{"compound": "ThH2S", "space_group": "Pmmn", "method": "r²SCAN", "V/N [Å³ per atom]": 14}
{"compound": "trigonal BiMgZnAlTe2", "space_group": "P3m1, trigonal", "method": "r2SCAN+rVV10", "V/N [Å³ per atom]": 31}
{"compound": "rhombohedral CdGe7Te8", "space_group": "R3m, rhombohedral", "method": "r2SCAN+rVV10", "V/N [Å³ per atom]": 27}
{"compound": "ilmenite potassium metaantimonate", "method": "r²SCAN", "V/N [Å³ per atom]": 15, "measured": "volume 15.11 Å³/atom (diffraction)"}
{"compound": "rhombohedral ScZr4C4O", "space_group": "R3m, rhombohedral", "method": "r²SCAN", "V/N [Å³ per atom]": 13}
{"compound": "monoclinic Sr4Dy2NiAl2O11", "space_group": "C2/m, monoclinic", "system": "spin-restricted", "method": "r²SCAN", "V/N [Å³ per atom]": 13}
{"compound": "hexagonal Ca2Sn3Si3O11", "space_group": "P-6, hexagonal", "method": "r2SCAN+rVV10", "V/N [Å³ per atom]": 15}
{"compound": "orthorhombic Na4Bi3", "space_group": "Pmmm, orthorhombic", "method": "vdW-DF3-opt2", "V/N [Å³ per atom]": 28}
{"compound": "TlGa3Al4I16", "space_group": "P1", "method": "r²SCAN", "V/N [Å³ per atom]": 44}
{"compound": "orthorhombic CdZnSb4", "space_group": "F222, orthorhombic", "method": "r2SCAN+rVV10", "V/N [Å³ per atom]": 29}
{"compound": "hexagonal LuPtSn", "space_group": "P-62m, hexagonal", "method": "r²SCAN", "V/N [Å³ per atom]": 21}
{"compound": "rhombohedral InC3Te", "space_group": "R-3m, rhombohedral", "method": "rev-vdW-DF2", "V/N [Å³ per atom]": 20}
{"compound": "MgTiO2", "space_group": "C2/m", "method": "r2SCAN+U", "V/N [Å³ per atom]": 10}
{"compound": "monoclinic Cs2AlOHF5", "space_group": "P2, monoclinic", "method": "r2SCAN+rVV10", "V/N [Å³ per atom]": 17}
{"compound": "tetragonal BaZn2N2", "space_group": "I41/amd, tetragonal", "method": "r²SCAN", "V/N [Å³ per atom]": 18}
{"compound": "orthorhombic TiRu6Ga5", "space_group": "Cmmm, orthorhombic", "method": "r²SCAN", "V/N [Å³ per atom]": 14}